{"formula": "mitrofanovite Pt₃Te₄", "sg": "R-3m, #166", "xc": "rev-vdW-DF2", "cell volume per atom [Å³/atom]": 23.9, "expt.": "volume 23.21 Å³/atom (diffraction)"}
{"formula": "ordered KTa₀.₅Nb₀.₅O₃", "sg": "Pm, #6", "xc": "PET-OMat-S (machine-learned potential)", "cell volume per atom [Å³/atom]": 13.4}
{"formula": "LuSi₂NbO₈", "sg": "I-4m2, #119", "case": "(100) plane strained biaxially by +3.6%", "xc": "MACE-MPA-0 (machine-learned potential)", "cell volume per atom [Å³/atom]": 11.8}
{"formula": "Ag₃Ni₂Sr", "sg": "P6/mmm, #191", "xc": "MACE-MPA-0 (machine-learned potential)", "cell volume per atom [Å³/atom]": 19.4}
{"formula": "CrZrNbN₃", "sg": "I4mm, #107", "case": "(001) plane strained biaxially by +1%", "xc": "PET-OMat-S (machine-learned potential)", "cell volume per atom [Å³/atom]": 11.0}
{"formula": "ordered AlAs₀.₅Sb₀.₅", "sg": "P3m1, #156", "xc": "MS2", "cell volume per atom [Å³/atom]": 26.0}
{"formula": "TiCu₂Li₂S₄", "sg": "I-42m, #121", "xc": "PET-OMat-S (machine-learned potential)", "cell volume per atom [Å³/atom]": 18.2}
{"formula": "Sn2CGe", "sg": "R3m", "xc": "SevenNet-l3i5 (machine-learned potential)", "cell volume per atom [Å³/atom]": 20.5}
{"formula": "ordered Si₀.₅Ge₀.₅", "sg": "I-4m2, #119", "xc": "DFT (PBEsol)", "cell volume per atom [Å³/atom]": 16.7}
{"formula": "Ga₄P₃F₃", "sg": "C2, #5", "xc": "PET-MAD-S 1.6 (machine-learned potential)", "cell volume per atom [Å³/atom]": 17.0}
{"formula": "L21 Co₂FeGe", "xc": "PET-OMat-S (machine-learned potential)", "cell volume per atom [Å³/atom]": 11.8}
{"formula": "ScSb₃Se₂Te₄", "sg": "R3m, #160", "xc": "PBE+D3(BJ)", "cell volume per atom [Å³/atom]": 29.1}